We ran DFT (r2SCAN) on MnInO3 (P63cm) and found that its maximum local magnetic moment is 3.17 Bohr magnetons, its saturation magnetization is 0.27 T and its energy by which FM order is favored over the best competing order is -72 meV per magnetic atom. Experiment gives it an ordered moment of 3.25 μB (hexagonal manganite, for Mn, 1.5 K, neutron powder diffraction).
When the (10-10) surface of PmCd2F7 (P-1) is calculated with r²SCAN+rVV10, the surface energy γ is 0.92 J/m².
When the (001) surface of IrPd2Sb2Te (Pnma) is calculated with DFT (r2SCAN), the surface energy γ is 0.60 J/m².
When Ti2VMo3Os (Pnma, #62) is calculated with DFT (r2SCAN), the mean atomic volume is 15.0 Å3/atom.
When FeO2 (P42/mnm, #136) is calculated with DFT (r2SCAN), the bulk modulus B is 139 GPa.
When CdS (P63/mmc, #194) is calculated with hybrid DFT (HSE06), the computed electronic band gap is 1.71 eV. When CdS (greenockite, P63mc) is measured, the band gap is 2.4 eV.
We ran DFT (r2SCAN) on a neutral Zn monovacancy in Hg2CdZnS4 (P2221, #17) and found that its change in net spin moment caused by a single vacancy is 0.00 Bohr magnetons.
We ran DFT (r2SCAN) on a (21-31) slab of hexagonal Fe2P and found that its surface energy γ is 1.59 J/m².
When CeTh3Fe4Si4 (P4mm, #99) is calculated with DFT (r2SCAN), the mean atomic volume is 19.1 Å3/atom.
When Al3RuO6 (P2, #3) is calculated with DFT (r2SCAN), the mean atomic volume is 9.0 Å3/atom.
We ran r²SCAN, without spin-orbit coupling, over all directions on GdCu18In9Ga8O36 (P-3m1) and found that its effective mass of electrons is 0.51 m_e.
We ran HSE06, as a correction to r²SCAN on a (201) slab of alpha-SrTa2O6 (against: InP) and found that its HSE06 ionization potential is 7.21 eV and its EA (HSE06) is 2.35 eV.
We ran DFT (r2SCAN) on TaNb2Ge6 (C222, #21) and found that its bulk modulus B is 158 GPa.
When Y5Ni10Al2 (Cm, #8) is calculated with DFT (r2SCAN), the ρ is 6.58 g/cm^3, the E_hull (compound itself excluded from the hull) is 44 meV/atom, the energy of cohesion is 4.79 eV atom⁻¹ and the density of states at the Fermi energy is 0.53 per eV per atom.
We ran hybrid DFT (HSE06) on RbGdO2 (R-3m, #166) and found that its computed electronic band gap is 4.96 eV.
We ran DFT (r2SCAN) on TiAl2Ge (I4/mmm, #139) and found that its weighted surface energy γ̄ (Wulff shape) is 1.17 J/m², its Wulff shape flatness is 1, its crystal elongation from the Wulff construction is 1.05, its Wulff shape sphericity Ψ is 0.91 and its 5 nm particle formation energy is -0.231 eV atom⁻¹.
When CuSc3SiS7 (R-3, #148) is calculated with DFT (r2SCAN), the ρ is 3.01 g/cm^3, the E_hull (compound itself excluded from the hull) is 96 meV/atom and the energy of cohesion is 4.94 eV atom⁻¹.
We ran vdW-DF-cx on HfTe3 (P21/m, #11) and found that its mean atomic volume is 28.0 Å3/atom.
When Ba2Ca2Sn3O10 (Cmce) is calculated with hybrid DFT (HSE06), the computed electronic band gap is 3.28 eV.
When CaMg15O16 (Pmmm, #47) is calculated with hybrid DFT (HSE06), the E_form is -2.78 eV atom⁻¹.
When the (0001) surface of Mn6Ni5CuAl4 (R3m) is calculated with DFT (r2SCAN), the surface energy γ is 1.93 J/m².
When a neutral N monovacancy in WSi2N4 (P63/mmc, #194) is calculated with DFT (r2SCAN), the change in net spin moment caused by a single vacancy is 1 Bohr magnetons.
We ran DFT (r2SCAN) on CoPd2 (Immm, #71) and found that its mean energy for a set of vacant lattice sites is 1.31 eV.
We ran r²SCAN+rVV10, with faces that a learned potential relaxed and DFT didn't on Cu3In3Al2As2Se6 (I-43m) and found that its nanoparticle formation energy ΔE_f at a size of 5 nm, using slab models relaxed only with a machine-learned interatomic potential is -0.448 eV atom⁻¹.